First-principles data

HfZr2PdNi3As4 in Pm
functional: LDA
remark: doubtful: it includes the strain energy of another functional's geometry
formation energy: -0.80 eV/atom

Eu2CN2Cl2 in C2/m, No. 12
functional: LDA
largest spin moment on one atom: 7.003 μB

NaScAs2O7 in C2, No. 5
functional: GGA-PBEsol
volume: 13.2 Å³/atom

IrCo5Ni in Cmmm, No. 65
functional: GGA-PBEsol
longest distance from Co to its first shell of neighbours: 2.540 Å

KVS2O8 in C2/m, No. 12
functional: sX-LDA
magnetic moment: 0.17 μB/atom

InAlCl6 in C2, +0.5% uniaxial strain along [100]
functional: DD-PBE0
onset of strong absorption (10 per μm): 6.887 eV
reflectance at 589 nm: 7.269 %
refractive index at 589 nm: 1.738
extinction coefficient at 589 nm: 0.000
refractive index at 193 nm: 2.037
extinction coefficient at 193 nm: 0.000

Rh6PdCu in C2/m, No. 12, +0.75% equibiaxial strain in (001)
functional: HISS
density of states within about 0.4 eV of the Fermi level: 0.783 states/eV per atom

Ca2Au5Al2 in P4/mmm, No. 123
functional: r²SCAN
formation energy: -0.63 eV/atom

Au6In in R-3, No. 148
functional: GGA-PBEsol
calculated band gap: 0.00 eV

HfTiVSe6 in Cm, No. 8, uniaxially strained by -3% along [010]
functional: r²SCAN+D3(BJ)
density of states within about 0.2 eV of the Fermi level: 0.393 states/eV per atom
spin polarisation near the Fermi level: 66.09 %
largest spin moment on one atom: 1.458 μB
energy relative to the unstrained cell: 6.765 meV/atom
uniaxial stress, positive in tension: -3.182 GPa

Cs2PdTeO6 in P-3m1, No. 164
functional: PBEsol+DMFT
largest lasting moment of a d shell in the paramagnet: 0.000 μB
largest instantaneous moment of a d shell: 1.110 μB

V2Se3 in R-3, No. 148
functional: PBEsol+DMFT
largest lasting moment of a d shell in the paramagnet: 2.010 μB
largest instantaneous moment of a d shell: 2.481 μB

Ti2NbCrC3 in Cm, No. 8
functional: GGA-PBEsol
density: 5.969 g/cm³
mean distance to the nearest neighbour: 2.037 Å
lattice constant a: 9.960 Å
lattice constant b: 3.039 Å
lattice constant c: 5.202 Å
β of the conventional cell: 102.2 °

Ta7Cr in I4/mmm, on the lattice of V7Cr
functional: GGA-PBEsol
bulk modulus: 553 GPa

Hg2MnPN4 in Fmm2, No. 42
functional: r²SCAN
formation energy: 0.14 eV/atom

C10H14O4Pt in P-1, at 4 GPa
functional: rVV10
remark: doubtful: the cell isn't fully relaxed
volume: 7.8 Å³/atom
experiment: C10H14O4Pt (P-1) at ambient pressure: volume = 9.54 Å³/atom (200 K, diffraction)